Within DFT (r2SCAN), the neutral Se vacancy in monoclinic CuGaSSe (space group #9) (32-atom supercell at +0.75% (001) epitaxial strain ({001} in tetragonal indexing), pure-element chemical potentials) is found to have a formation energy of 2.7 eV.
The (001) surface of rock-salt TiN (space group #225) (6.4 Å thick film) was studied in DFT (PBE), where its surface energy equals 1.2 J/m².
The (100) surface of BaYAs (space group I4/mmm) (4.5 Å film) was studied in DFT (PBE), where its work function equals 2.5 eV.
4H-Ge was studied in DFT (PBE), where its lattice constant a equals 4.073 Å, its lattice constant c equals 13.34 Å, its density equals 5.035 g/cm³, its mean distance to the nearest neighbour equals 2.492 Å and its shortest distance between two atoms other than H equals 2.488 Å. Experiment gives Ge (P63/mmc) a = 3.99, c = 13.107 Å (4-layer polytype, powder X-ray diffraction refinement). Experiment gives Ge (diamond cubic, Fd-3m) a density of 5.36 g/cm³.
The neutral Cl vacancy (next to 2 Br, 4 Cl, 4 Cs and 4 Rb) in orthorhombic Cs₂Rb₂Cl₃Br (space group #25) (32-atom supercell at +0.8% (100) epitaxial strain ({110} in tetragonal indexing), pure-element chemical potentials) was studied in DFT (PBE), where its formation energy equals 4.4 eV.
orthorhombic Ti₃Ni₃Cd₂Si (space group #38) was studied in DFT (LDA), where its density of states within about 0.4 eV of the Fermi level equals 0.779 states/eV per atom.
Within PET-MAD-S 1.6+D3(BJ) (machine-learned potential), monoclinic BiSb₃Te₆ (space group #6) is found to have a lowest optical phonon at the zone centre (negative if imaginary) of 40.84 cm⁻¹.
Within DFT (r2SCAN), Al at the Ge position (site 3 of 3) in a sheet of GeAs (x_Al = 5.56%) is found to have a height between the outermost atoms of 5.043 Å, a mean distance from the doped site to its 4 nearest neighbours of 2.493 Å and a change in area per atom of -0.360 %.
zinc-blende GaAs was studied in DFT (PBE), where its volume equals 24 Å³ per atom. Measurements on GaAs (F-43m) find a volume of 22.59 Å³/atom (diffraction).
An isolated sheet of monoclinic SbBr₃ (space group #12) (4-layer stack) was studied in PBE+D3, where its ionization potential equals 6.5 eV.
trigonal Cu₂InAlO₄ (space group #164) was studied in DFT (PBEsol), where its lattice constant a equals 3.060 Å, its lattice constant c equals 11.52 Å, its density equals 5.916 g/cm³, its mean distance to the nearest neighbour equals 1.891 Å and its shortest distance between two atoms equals 1.833 Å.
The (112̄0) surface of trigonal ScAlN₂ (space group #156) (8.3 Å thick film) was studied in DFT (LDA) (remark: doubtful: it includes the strain energy of another functional's geometry), where its surface energy equals 1.7 J/m².
Within WC, TiWSn4 (space group Fdd2) is found to have a density of states within about 0.4 eV of the Fermi level of 0.574 states/eV per atom.
Within LAK, Ti4AlCN2 (space group P3m1) is found to have a density of states within about 0.4 eV of the Fermi level of 0.346 states/eV per atom.
Neutral H in an interstitial position in orthorhombic BaCaGa₄O₈ (space group #44) (pure-element reservoirs, 28-atom supercell) was studied in PET-OMat-S (machine-learned potential), where its formation energy equals 0.9 eV.
A sheet of PbBrI (space group R3m) (2 layers) was studied in DFT (LDA), where its cleavage energy equals 0.1 J/m².
The (101̄0) surface of rhombohedral PdNi (space group #166) (6.2 Å thick film) was studied in DFT (PBE), where its net magnetic moment equals 0.5 μB per atom.
ScTaC2 (space group R-3m) was studied in DFT (PBEsol), where its lattice constant a equals 3.171 Å and its lattice constant c equals 15.77 Å.
Bi at the Ge position in tetragonal GeSi₉ (space group #82) (1 in every 4 substituted) was studied in DFT (r2SCAN) (remark: doubtful: it includes the strain energy of another functional's geometry), where its substitution energy equals 1.7 eV.
Within DFT (PBEsol), the (100) surface of Fe2GaN (space group P21) (12.2 Å film) is found to have a net magnetic moment of 0.5 μB per atom.
Within DFT (PBEsol), hcp Ru (space group P63/mmc) is found to have a density of states within about 0.2 eV of the Fermi level of 0.790 states/eV per atom.
Cu substituting for Fe in FePt2Co (space group P4/mmm) (1 in 8) was studied in DFT (PBEsol), where its lattice constant a equals 3.784 Å, its lattice constant c equals 3.682 Å, its mean distance from the doped site to its 12 nearest neighbours equals 2.665 Å and its change in volume per atom equals -0.119 %.
The (100) surface of orthorhombic In₂SeS (space group #31) (8.1 Å thick film) was studied in AM05 (remark: doubtful: it includes the strain energy of another functional's geometry), where its surface energy equals 0.1 J/m².
A (110)-oriented slab of FePt (t ≈ 8 Å, outermost Fe atoms replaced with Mo) was studied in DFT (PBEsol) (remark: doubtful), where its work function equals 4.9 eV.
The (110) surface of tetragonal CrTaO₄ (space group #109) (4.7 Å thick film) was studied in DFT (PBEsol), where its largest spin moment on one atom equals 2.252 μB.
Nb at the Ta position (site 1 of 2) in monoclinic LaLuTa₂O₈ (space group #5) (1 in every 4 substituted) was studied in DFT (PBE), where its calculated widest gap near the Fermi level equals 3.684 eV and its calculated gap between filled and empty levels equals 3.684 eV.
Mo substituting for Ta in Li2TaNbO6 (space group R3) (1 in 4) was studied in DFT (PBEsol), where its substitution energy equals 3.8 eV.
A neutral Al vacancy in InAlO3 (space group P63/mmc) (30-atom cell, from the pure elements) was studied in DFT (PBE), where its formation energy equals 11.4 eV.
The (112̄0) surface of ferroelectric LiNbO₃ (10.4 Å thick film) was studied in vdW-DF2, where its electron affinity equals 4.0 eV. When LiNbO3 (R3c) is measured, the electron affinity is 1.5 eV.
Within DFT (PBEsol), Pt at the Cu position (next to 3 Ag and 8 Al) in trigonal CoAgCu₂Al₆ (space group #156) (1 in every 6 substituted) is found to have a substitution energy of -2.2 eV.
A neutral P vacancy (site 5 of 5) in Ga3Al3P5As (space group P3m1) (36-atom cell) was studied in DFT (PBEsol) (remark: doubtful), where its net spin moment of the cell equals 0.253 μB and its largest spin moment on one atom equals 0.028 μB.
An isolated sheet of monoclinic VSnSSe₃ (space group #8) (2-layer stack) was studied in DFT (PBE), where its calculated band gap equals 0.0 eV.